## hexagonal Tl3BO3 (thallium(I) orthoborate) in P6_3/m
r²SCAN+rVV10 results
remark: without LO-TO splitting
maximum zone-center phonon frequency (no LO-TO splitting): 1220 cm⁻¹

## monoclinic KTaMo2O9 in Cm
r2SCAN results
remark: without LO-TO splitting
maximum zone-center phonon frequency (no LO-TO splitting): 963 cm⁻¹

## trigonal Cs2S (cesium sulfide) in P-3m1
r²SCAN+rVV10 results
remark: without LO-TO splitting
maximum zone-center phonon frequency (no LO-TO splitting): 145 cm⁻¹

## trigonal NaSbF6 (sodium hexafluoroantimonate) in P312
r2SCAN results
remark: without LO-TO splitting
maximum zone-center phonon frequency (no LO-TO splitting): 648 cm⁻¹

## tetragonal LiTbCr2O8 in P-4n2
r2SCAN results
remark: without LO-TO splitting
maximum zone-center phonon frequency (no LO-TO splitting): 1017 cm⁻¹

## LiTl2InF6 in Fm-3m
HSE06 results
remark: without LO-TO splitting
maximum zone-center phonon frequency (no LO-TO splitting): 479 cm⁻¹

## monoclinic Ca(SCN)2 (calcium thiocyanate) in C2/c
r²SCAN+rVV10 results
remark: without LO-TO splitting
maximum zone-center phonon frequency (no LO-TO splitting): 2089 cm⁻¹

## orthorhombic K2HgSe2 in Pbam
r²SCAN+rVV10 results
remark: without LO-TO splitting
maximum zone-center phonon frequency (no LO-TO splitting): 254 cm⁻¹

## orthorhombic Tl2Te3 (dithallium tritelluride) in Pnma
r2SCAN results
remark: without LO-TO splitting
maximum zone-center phonon frequency (no LO-TO splitting): 149 cm⁻¹

## zinc-blende CuCl in F-43m
r2SCAN results
remark: without LO-TO splitting
maximum zone-center phonon frequency (no LO-TO splitting): 156 cm⁻¹
experiment: highest zone-centre phonon 166 cm⁻¹ (4.2 K, inelastic neutron scattering)

## monoclinic LiCuO2 in P2_1/c
r²SCAN+rVV10 results
remark: without LO-TO splitting
maximum zone-center phonon frequency (no LO-TO splitting): 642 cm⁻¹

## tetragonal PbICl (lead chloride iodide) in P4/nmm
r²SCAN+rVV10 results
remark: without LO-TO splitting
maximum zone-center phonon frequency (no LO-TO splitting): 217 cm⁻¹

## orthorhombic Hf2N2S in Immm
r2SCAN results
remark: without LO-TO splitting
maximum zone-center phonon frequency (no LO-TO splitting): 680 cm⁻¹

## tetragonal RbNa2BN2 in I4/mmm
r2SCAN results
remark: without LO-TO splitting
maximum zone-center phonon frequency (no LO-TO splitting): 1676 cm⁻¹

## rhombohedral ZrNF (zirconium nitride fluoride) in R-3m
r²SCAN+D4 results
remark: without LO-TO splitting
maximum zone-center phonon frequency (no LO-TO splitting): 652 cm⁻¹

## monoclinic Ga2TeSe2 in Cc
r2SCAN results
remark: without LO-TO splitting
maximum zone-center phonon frequency (no LO-TO splitting): 275 cm⁻¹

## trigonal BaZr(PO4)2 in P-3m1
r²SCAN+rVV10 results
remark: without LO-TO splitting
maximum zone-center phonon frequency (no LO-TO splitting): 1208 cm⁻¹

## cubic Li2MgF4 in Fd-3m
r2SCAN results
remark: without LO-TO splitting
maximum zone-center phonon frequency (no LO-TO splitting): 548 cm⁻¹

## monoclinic KNa2B3O6 in C2
r2SCAN results
remark: without LO-TO splitting
maximum zone-center phonon frequency (no LO-TO splitting): 1576 cm⁻¹

## CeZr2O6 in Pca21
r2SCAN results
remark: without LO-TO splitting
maximum zone-center phonon frequency (no LO-TO splitting): 783 cm⁻¹

## triclinic Al2BP3O12 in P1
r2SCAN results
remark: without LO-TO splitting
maximum zone-center phonon frequency (no LO-TO splitting): 1285 cm⁻¹

## orthorhombic Cs3BiO4 in Pnma
r²SCAN+rVV10 results
remark: without LO-TO splitting
maximum zone-center phonon frequency (no LO-TO splitting): 643 cm⁻¹

## LiCuZrS3 in Cmc21
r²SCAN+rVV10 results
remark: without LO-TO splitting
maximum zone-center phonon frequency (no LO-TO splitting): 351 cm⁻¹

## orthorhombic SnF2 (stannous fluoride) in Ama2
r2SCAN results
remark: without LO-TO splitting
maximum zone-center phonon frequency (no LO-TO splitting): 387 cm⁻¹

## orthorhombic KSCN (potassium thiocyanate) in Pmn2_1
r2SCAN results
remark: without LO-TO splitting
maximum zone-center phonon frequency (no LO-TO splitting): 2087 cm⁻¹

## gamma-barium metaphosphate
r²SCAN+rVV10 results
remark: without LO-TO splitting
maximum zone-center phonon frequency (no LO-TO splitting): 1303 cm⁻¹

## cubic IrSbTe in P2_13
r2SCAN results
remark: without LO-TO splitting
maximum zone-center phonon frequency (no LO-TO splitting): 207 cm⁻¹

## rhombohedral RbBrF6 (rubidium hexafluorobromate) in R-3m
r2SCAN results
remark: without LO-TO splitting
maximum zone-center phonon frequency (no LO-TO splitting): 553 cm⁻¹
experiment: RbBrF6 (R-3): highest zone-centre phonon 564 cm⁻¹ (powder, Raman spectroscopy at room temperature)

## trigonal LiScZnP2 in P3m1
r2SCAN results
remark: without LO-TO splitting
maximum zone-center phonon frequency (no LO-TO splitting): 443 cm⁻¹

## tetragonal Ce3GeO8 in I-42m
r2SCAN results
remark: without LO-TO splitting
maximum zone-center phonon frequency (no LO-TO splitting): 697 cm⁻¹

## tetragonal BaLa2ZnO5 in I4/mcm
r2SCAN results
remark: without LO-TO splitting
maximum zone-center phonon frequency (no LO-TO splitting): 622 cm⁻¹

## orthorhombic CsGaO2 in Ima2
r2SCAN results
remark: without LO-TO splitting
maximum zone-center phonon frequency (no LO-TO splitting): 830 cm⁻¹